[DFT-PBEsol] orthorhombic HfSn3O8 (Cmmm), -2.25% biaxial strain parallel to (100): total (electronic + ionic) dielectric constant = 14
[rev-vdW-DF2] monoclinic CoTeCl (P21/m): heat of formation = -0.5 eV atom⁻¹
[DFT-r2SCAN] tetragonal Sr2Li2CoO2Se2 (I4/mmm): magnetization M = 0.3 μ_B/atom
[DFT-r2SCAN] wurtzite lithium bromide: V/N = 25 Å³ per atom [expt.: LiBr (Fm-3m): volume = 20.81 Å³/atom (diffraction)]
[DFT-r2SCAN] β-tellurium trioxide: calculated E_gap = 2.0 eV [expt.: band gap = 3.25 eV (VF3-type rhombohedral (phase I, beta-TeO3), powder)]
[PET-MAD-S 1.6 (machine-learned potential)] triclinic Mg3HgTi4N8 (P1): bulk modulus B0 = 136 GPa
[vdW-DF2] Ga2SSeTe (Cm): heat of formation = -0.5 eV atom⁻¹
[DFT-PBEsol] α-sodium monouranate: softest optical mode frequency at q = 0 (negative if unstable) = 55.68 cm^-1, relative permittivity εr (electronic contribution, averaged over directions) = 3.833, n∞ (orientational average) = 1.958
[SevenNet-0 (machine-learned potential)] orthorhombic WIr2Co (Ama2): heat of formation = -0.3 eV atom⁻¹
[DFT-r2SCAN] orthorhombic RhAu4 (Immm): heat of formation = 0.1 eV atom⁻¹
[HSE06+BSE] CaInI3 (P21/m): refractive index at λ = 589 nm from the Bethe–Salpeter equation = 2.560
[DFT-HSE06] tetragonal Ag5Li3 (P4/mmm), -0.5% biaxial strain parallel to (110): calculated E_gap = 0.0 eV